Calculated properties

Calculations on a (10-10)-oriented Mg2MnNi3 surface [P63/mmc] (12.7 Å film) with HISS yield a theoretical E_gap of 0.0 eV. With HISS, we obtain for the (100) surface of AgCuF3 [Pnma] (8.3 Å film) (remark: doubtful: the cells may differ in a second way, such as a distortion that only some of them made, so their differences needn't come from the stated change) a theoretical E_gap of 3.9 eV. With HSE06, we obtain for a (001)-oriented TaVB3 surface [Cmcm] (9.1 Å film) a theoretical E_gap of 0.0 eV. Calculations on a (100) thin film of Pd4Au4Bi (about 9 Å thick (on the ordered crystal's own axes), with Cd for the outermost Au) with HISS yield a theoretical E_gap of 0.0 eV. With HSE06, we obtain for a (010)-oriented RhNi3Si2 surface [Pmc21] (6.9 Å film) a theoretical E_gap of 0.0 eV. When bulk Sc2S3 (Fddd) is measured, the band gap is 2.53 eV (powder, diffuse reflection spectroscopy). Calculations on a (010)-oriented Sc2S3 surface [Fddd] (10.3 Å film) with r²SCAN+rVV10 yield a theoretical E_gap of 1.5 eV. With TM, we obtain for a (100)-oriented YbGa2Al2 surface [I4/mmm] (4.1 Å film) (remark: doubtful: the cell isn't fully relaxed; 4f levels left out) a theoretical E_gap of 0.0 eV. As measured, bulk SnZrS3 (Pnma) has a band gap of 1.16 eV (powder, optical measurement). With SG4, we obtain for a (010)-oriented SnZrS3 surface [Pnma] (3.7 Å film) a theoretical E_gap of 2.0 eV.